{"formula": "Ti₄FeCoIn₂", "sg": "P1̄", "xc": "DFT-PBEsol", "V/N [Å^3/atom]": 16}
{"formula": "Ag₂CdSiSeTe₃", "sg": "P1", "xc": "PET-OMAD-S (machine-learned potential)", "V/N [Å^3/atom]": 29}
{"formula": "thortveitite-type Er₂Si₂O₇", "xc": "DFT-r2SCAN", "remark": "doubtful: the cell isn't fully relaxed", "V/N [Å^3/atom]": 13, "measured": "Er2Si2O7 (P21/c): volume 12.69 Å³/atom (diffraction)"}
{"formula": "Ca₂MgRh₃", "sg": "P6₃/mmc", "xc": "DFT-PBEsol", "V/N [Å^3/atom]": 18}
{"formula": "BaY₄In₅", "sg": "P4/mmm", "xc": "DFT-PBEsol", "V/N [Å^3/atom]": 27}
{"formula": "Ga₂SiGeO₆", "sg": "P31m", "xc": "MACE-MPA-0 (machine-learned potential)", "V/N [Å^3/atom]": 13}
{"formula": "AlInN₂", "sg": "Cmmm", "xc": "DFT-r2SCAN", "V/N [Å^3/atom]": 13}
{"formula": "Pd₂Au₅Hg₂", "sg": "C2/m", "xc": "DFT-PBEsol", "V/N [Å^3/atom]": 17}
{"formula": "YScTa2O8", "sg": "P2", "xc": "DFT-r2SCAN", "V/N [Å^3/atom]": 12}
{"formula": "V₂RuIrRh₈", "sg": "C2/m", "xc": "DFT-r2SCAN", "V/N [Å^3/atom]": 14}
{"formula": "Sc₇Co₂Se₂", "sg": "Imm2", "xc": "DFT-r2SCAN", "V/N [Å^3/atom]": 19}
{"formula": "Heusler FeCo2In", "sg": "Fm-3m", "xc": "DFT-PBEsol", "V/N [Å^3/atom]": 13, "measured": "volume 11.67 Å³/atom (diffraction)"}
{"formula": "δ-Al₃Ni₂", "xc": "DFT-PBEsol", "V/N [Å^3/atom]": 13}
{"formula": "Li₄OCl₂", "sg": "I4/mmm", "xc": "DFT-HSE06", "V/N [Å^3/atom]": 13}
{"formula": "TaTiSi", "sg": "P4/mbm", "xc": "DFT-r2SCAN", "V/N [Å^3/atom]": 16}
{"formula": "Au3Al2", "sg": "R-3m", "xc": "r2SCAN+D4", "V/N [Å^3/atom]": 17}